Computed values

Task: estimate the rev-vdW-DF2 result for hexagonal SiSbAsO7 (space group P6_3) (at 10 GPa).
Answer: mean electron mass 0.45 m_e

Task: estimate the DFT-PBE result for hexagonal MnRe3Hf9P (space group P6_3/mmc).
Answer: largest spin moment on one atom 1.240 μB

Task: estimate the DFT (LDA) result for trigonal ordered Hg0.5Zn0.5S (space group P3m1) (-1% biaxial strain in the (0001) plane).
Answer: volume 21.3 Å³/atom

Q: What does PET-OMat-S (machine-learned potential) give for 4H-Ge (+3% biaxial strain in the (0001) plane, other dimensions held)?
A: The energy relative to the unstrained cell is 17.85 meV/atom and the mean in-plane stress, positive in tension is 3.741 GPa.

Task: estimate the rev-vdW-DF2 result for tetragonal ScNaRbCsF6 (space group P4/nmm).
Answer: volume 16.9 Å³/atom

Task: estimate the DFT-PBEsol result for ZrGeO4 (space group P4/nbm).
Answer: density 6.148 g/cm³, mean distance to the nearest neighbour 1.870 Å, lattice constant a 5.111 Å, lattice constant c 4.711 Å and mean distance from the Zr site to its 6 nearest neighbours 2.194 Å

Task: estimate the MACE-MPA-0 (machine-learned potential) result for tetragonal NiFe2 (space group I4/mmm) (-0.8% biaxial strain in the (001) plane).
Answer: energy relative to the unstrained cell 1.008 meV/atom and mean in-plane stress, positive in tension -1.776 GPa

Q: What does HSEsol give for tetragonal ordered Zr0.5Ti0.5O2 (space group I-4m2)?
A: The computed band gap is 3.73 eV.
When Zr0.5Ti0.5O2 (alloy, Pbcn) is measured, the band gap is 3.65 eV (diffuse reflectance at room temperature).

Q: What does DFT (LDA) give for trigonal Ge2Ga2Te5 (space group P-3m1) (remark: without LO-TO splitting)?
A: The top optical phonon is 185 cm-1.

Q: What does DFT-r2SCAN give for cubic Hg4Pt (space group Im-3m)?
A: The computed band gap is 0.00 eV.

Task: estimate the GFN1-xTB (tight binding) result for In2AlP3 (space group P3m1).
Answer: elastic constant C44 24.36 GPa, Poisson's ratio (Hill average) 0.327, Vickers hardness (empirical estimate) 3.993 GPa, longitudinal speed of sound in a polycrystal 5.123 km/s, transverse speed of sound in a polycrystal 2.597 km/s and elastic Debye temperature 297.7 K

Q: What does r2SCAN+SOC give for PbSrTa2O6 (space group P4/mmm) (remark: doubtful)?
A: The density of states within about 0.2 eV of the Fermi level is 0.429 states/eV per atom.

Task: estimate the DFT-PBEsol result for trigonal SnSi2Ge3 (space group P3m1).
Answer: volume 23.7 Å³/atom

Q: What does DFT-PBEsol give for orthorhombic HgBaGeSe4 (space group Ama2)?
A: The hole mass (harmonic mean over directions) is 0.742 m_e.

Task: estimate the DFT-PBE result for rhombohedral CoF3 (space group R-3c).
Answer: computed band gap 0.00 eV

Task: estimate the DFT-HSE06 result for an atomically thin sheet of BiSbSeTe2.
Answer: computed smallest direct gap 1.434 eV

Q: What does vdW-DF-cx give for triclinic MnCuO2 (space group P-1) (+2.4% biaxial strain in the (100) plane)?
A: The hole mass (harmonic mean over directions) is 1.828 m_e, the largest spin moment on one atom is 3.495 μB, the energy relative to the unstrained cell is 8.307 meV/atom and the mean in-plane stress, positive in tension is 4.984 GPa.
Experimentally, unstrained MnCuO2 (triclinic low-temperature crednerite (C-1 setting), P-1) has an ordered moment of 3.03 μB (for Mn, 4 K, neutron powder diffraction).

Task: estimate the rSCAN result for L12 Cu3Au (remark: doubtful).
Answer: mean Fermi velocity 9.033 10⁵ m/s

Task: estimate the GW (G0W0 from PBE) result for tausonite (TiSrO3) (+3% biaxial strain in the (001) plane, other dimensions held).
Answer: computed smallest direct gap 3.471 eV
As measured, unstrained TiSrO3 (cubic perovskite, Pm-3m) has a smallest direct gap of 3.75 eV (Γ-Γ).

Q: What does DFT-PBEsol give for trigonal S (space group P3_121)?
A: The computed smallest direct gap is 2.441 eV.

Task: estimate the MACE-MPA-0 (machine-learned potential) result for rhombohedral Sc2AlTiO6 (space group R32).
Answer: volume 11.7 Å³/atom

Task: estimate the DFT-PBEsol result for trigonal Al3P2As (space group P3m1).
Answer: mean electron mass 0.35 m_e

Q: What does DFT-r2SCAN give for trigonal Au6Cs4S5 (space group P31m)?
A: The hole mass (harmonic mean over directions) is 2.628 m_e.

Task: estimate the DFT (LDA) result for trigonal ordered HfS0.6Se1.4 (space group P3m1).
Answer: energy of formation -1.44 eV/atom

Task: estimate the r2SCAN+rVV10 result for monoclinic PbGe3Te4 (space group Pm).
Answer: mean distance from the Te site to its first shell of neighbours 2.838 Å

Q: What does PBE+SOC give for monoclinic ordered W0.75Mo0.25Te2 (space group Pm) (at 2 GPa)?
A: The computed band gap is 0.00 eV.

Q: What does DFT-PBEsol give for orthorhombic NbTaO5 (space group Pmn2_1) (+3% uniaxial strain along [001])?
A: The energy relative to the unstrained cell is 8.210 meV/atom and the uniaxial stress, positive in tension is 6.416 GPa.

Q: What does PET-OMat-S (machine-learned potential) give for monoclinic Co4RuSi10 (space group C2/m) (at 8 GPa)?
A: The volume is 12.6 Å³/atom.

Task: estimate the DFT-r2SCAN result for hexagonal RhHfGe (space group P-62m) (-3% biaxial strain in the (0001) plane) (remark: doubtful).
Answer: energy relative to the unstrained cell 26.69 meV/atom

Q: What does DFT-PBE give for monoclinic Zr5Hf2CN6 (space group Cm) (+1.2% biaxial strain in the (001) plane)?
A: The computed band gap is 0.00 eV.

Task: estimate the RPBE result for TaGe2Sb (space group R3m).
Answer: density of states within about 0.2 eV of the Fermi level 0.656 states/eV per atom and mean Fermi velocity 3.450 10⁵ m/s

Task: estimate the rev-vdW-DF2 result for Sn6S (space group P-31c).
Answer: density of states within about 0.4 eV of the Fermi level 0.517 states/eV per atom